| formula | symmetry | system | functional | remark | result | experimental value |
|---|---|---|---|---|---|---|
| Hf3ZrTi2N6 | P-1 | neutral Ti vacancy, 24-atom cell | BLYP | - | average DOS within approximately ±0.4 eV of the Fermi level 0.308 states/eV per atom | - |
| ScGa<sub>3</sub>O<sub>6</sub> | R3, no. 146 | - | DFT (PBE) | doubtful: it includes the strain energy of another functional's geometry | formation enthalpy -2.18 eV atom⁻¹ | - |
| Sn (elemental tin) | - | thin film exposing the (111) face, film thickness ~8 Å | DFT-LDA | - | workfunction 3.90 eV | - |
| sphalerite zinc(II) selenide | - | (1 1 0) face, slab thickness = 10.0 Å | DFT (PBEsol) | - | E<sub>surf</sub> 0.42 J/m2 | surface energy 0.6 J/m² ((110) face, fracture energy, fracture experiments) |
| BN (boron nitride) | P-6m2, no. 187 | neutral N vacancy (site 1 of 2), supercell size: 36 atoms | DFT-LDA | doubtful: the moment doesn't fit the electron count, so bands are partly filled on this k-mesh | calculated maximum bandgap in the neighbourhood of the Fermi energy 2.425 eV; calculated energy separation between the highest filled and lowest empty states 0.000 eV | undoped BN (P-6m2): optical gap 6.04 eV (deep-UV cryogenic micro-photoluminescence of the exciton) |
| InGaSe2 | Pm | sheet, 2 layers | PBE+D3(BJ) | - | conduction band minimum below the vacuum level 4.37 eV | - |
| Mg<sub>3</sub>Ru<sub>2</sub> | P4<sub>1</sub>32, no. 213 | (0 0 1) face, slab thickness = 5.2 Å | DFT (PBE) | doubtful: it includes the strain energy of another functional's geometry | E<sub>surf</sub> 1.56 J/m2 | - |
| Si2CGe | P3m1 | neutral C-on-Ge antisite (site 1 of 2), 32-atom cell, from the pure elements | DFT (PBEsol) | doubtful | formation energy E<sub>f</sub> -1.11 eV | - |
| Al<sub>2</sub>GaB<sub>3</sub>N<sub>3</sub>P<sub>3</sub> | P-62m, no. 189 | - | PBE+D3(BJ) | - | Hill-averaged shear modulus G<sub>H</sub> 47.18 GPa; Hill-averaged Young's modulus 118.6 GPa; frequency of the highest optical mode at Γ in the computed cell 997.1 cm⁻¹; mixing enthalpy with respect to P-6m2 AlBNP and P-6m2 GaBNP -0.623 meV atom⁻¹; Poisson's ratio (Voigt–Reuss–Hill average) 0.257 | - |
| hcp lanthanum metal | P6<sub>3</sub>/mmc, no. 194 | - | vdW-DF-C09 | - | average DOS within approximately ±0.4 eV of the Fermi level 1.821 states/eV per atom | - |
| ordered Sn<sub>0.2</sub>Si<sub>0.8</sub>C | R3m, no. 160 | neutral C-on-Si antisite (site 3 of 4), supercell size: 40 atoms | PBE0@PBE | - | calculated maximum bandgap in the neighbourhood of the Fermi energy 2.258 eV; calculated energy separation between the highest filled and lowest empty states 2.258 eV | - |
| TiTaC<sub>2</sub> | R-3m, no. 166 | (11-20) face, slab thickness = 9.3 Å | rev-vdW-DF2 | - | average DOS within approximately ±0.2 eV of the Fermi level 0.379 states/eV per atom | - |
| InGaS<sub>3</sub> | R3c, no. 161 | - | DFT (PBE) | - | lattice parameter a 6.444 angstrom; c-axis length 17.30 angstrom; D<sub>calc</sub> 4.496 g cm⁻³; average nearest-neighbour interatomic distance 2.455 angstrom; shortest interatomic distance d<sub>min</sub> 2.425 angstrom | - |
| BaLi<sub>2</sub>GeS<sub>4</sub> | I-42m, no. 121 | (1 0 0) face, slab thickness = 10.0 Å | DFT (PBE) | - | E<sub>vac</sub> − E<sub>VBM</sub> 6.12 eV | - |
| α-CuV2O6 | P-1 | (100) surface, 6.7 Å film | vdW-DF-C09 | doubtful: it includes the strain energy of another functional's geometry | E<sub>surf</sub> 0.79 J/m2 | - |
| Ti<sub>3</sub>CoPd<sub>2</sub>Ge<sub>3</sub> | Amm2, no. 38 | - | PET-OMat-S (machine-learned potential) | - | volume per atom 15.2 Å³ per atom | - |